crystal & symmetry & case & theory & remark & result & experimental value \\
\hline
Ti10Ga3As3 & P-62m & - & HSE06 & - & density of states within about 0.4 eV of the Fermi level 0.439 states/eV per atom & - \\
Ga$_{4}$Al$_{2}$N$_{5}$P & Cm, no. 8 & neutral gallium vacancy (site 1 of 4), 36-atom cell & r²SCAN & - & largest spin moment on one atom 0.483 μB & - \\
ordered Ge$_{0.5}$Si$_{0.5}$O$_{2}$ & Pc, no. 7 & neutral oxygen vacancy (site 4 of 4), 24-atom cell, from the pure elements & LDA & doubtful: it includes the strain energy of another functional's geometry & formation energy 3.28 eV & - \\
ordered Sn$_{0.3}$Ge$_{0.3}$Si$_{0.4}$ & Imm2, no. 44 & - & PET-OMat-S (machine-learned potential) & - & volume 25.7 Å³/atom & - \\
ordered Mg$_{0.2}$Zn$_{0.8}$Sc & P4/mmm, no. 123 & - & BEEF-vdW & doubtful: it includes the strain energy of another functional's geometry & formation energy -0.30 eV/atom & - \\
(100) FePdNi surface & I4mm, no. 107 & 6.5 Å film & PBEsol+SOC & - & work function 4.43 eV & - \\
Rh$_{5}$NiIn$_{6}$ & P2/m, no. 10 & neutral rhodium vacancy (site 2 of 3), 24-atom cell & optB88-vdW & - & density of states within about 0.4 eV of the Fermi level 0.472 states/eV per atom & - \\
Pd$_{7}$Cu$_{4}$In & P-1, no. 2 & - & PBEsol & - & volume 14.0 Å³/atom & - \\
CuZnBi & F-43m & (110) surface, 10.9 Å film & PBEsol & - & calculated band gap 0.00 eV & - \\
(11-20) Nb$_{4}$SnC$_{2}$S surface & P-6m2, no. 187 & 6.5 Å film & HISS & doubtful & density of states within about 0.2 eV of the Fermi level 0.399 states/eV per atom & - \\
baddeleyite-type TaNO & - & - & DSH & - & calculated widest gap near the Fermi level 3.175 eV; calculated gap between filled and empty levels 3.175 eV & band gap 2.25 eV (powder, optical) \\
(10-10) Ba$_{2}$PdSn$_{6}$ surface & P-3m1, no. 164 & 5.9 Å film & HSE12s & - & density of states within about 0.2 eV of the Fermi level 0.323 states/eV per atom & - \\
Pt$_{9}$InSn$_{2}$ & P4/mmm, no. 123 & neutral antisite platinum on the tin sublattice, 24-atom cell & r2SCAN+D3(BJ)-ATM & - & density of states within about 0.4 eV of the Fermi level 0.760 states/eV per atom & - \\
TiCu$_{2}$Al & P6$_{3}$/mmc, no. 194 & platinum at the copper position, 1 in 16 & WC & - & density of states within about 0.4 eV of the Fermi level 0.474 states/eV per atom & - \\
(100) SrCaAg surface & I4mm, no. 107 & 5.7 Å film & LDA & - & work function 2.18 eV & - \\
(100) Co$_{3}$Ga surface & I4/mmm, no. 139 & 3.6 Å film & r2SCAN+rVV10 & - & work function 4.45 eV & - \\